Calculated properties

r2SCAN+rVV10 predicts that Ba₄As₂O (I4mm) has a cell volume per atom of 32.5 Å³/atom. optB86b-vdW gives Ba₂P (R3̄m) a cell volume per atom of 47.9 Å³/atom. r2SCAN predicts that BaTiSiO₅ (Cc) has a cell volume per atom of 13.1 Å³/atom. r2SCAN predicts that NaSrPdH₃ (Imm2) has a cell volume per atom of 14.7 Å³/atom. r2SCAN+U predicts that Li₂CuCoO₄ (P2/m) (ISPIN = 1) has a cell volume per atom of 8.4 Å³/atom. r2SCAN gives BiSCl (Pnma) a cell volume per atom of 27.1 Å³/atom. As measured, it has a volume of 25.79 Å³/atom (diffraction). r2SCAN predicts that Mg₃Pd₂AuH₃ (P4/mmm) has a cell volume per atom of 12.1 Å³/atom. HSE06 predicts that LiMgSb (P6₃mc) has a cell volume per atom of 24.2 Å³/atom. r2SCAN gives Nb₂GeB₂ (P6̄m2) a cell volume per atom of 12.4 Å³/atom. r2SCAN predicts that Ba₃Pd₂ (R3̄m) has a cell volume per atom of 41.7 Å³/atom. r2SCAN gives KZnVO₄ (Cc) a cell volume per atom of 16.2 Å³/atom. r2SCAN+U gives LiMnCrO₄ (Imma) a cell volume per atom of 9.8 Å³/atom. r2SCAN+D4 gives SbOCl (Pnma) a cell volume per atom of 23.4 Å³/atom. Experimentally, SbOCl (P21/c) has a volume of 22.66 Å³/atom (diffraction). r2SCAN predicts that Nb₈C₇ (P4₃32) has a cell volume per atom of 12.1 Å³/atom. r2SCAN gives KLaCdO₃ (R3m) a cell volume per atom of 17.8 Å³/atom. r2SCAN gives LiLaSn (F4̄3m) a cell volume per atom of 32.6 Å³/atom.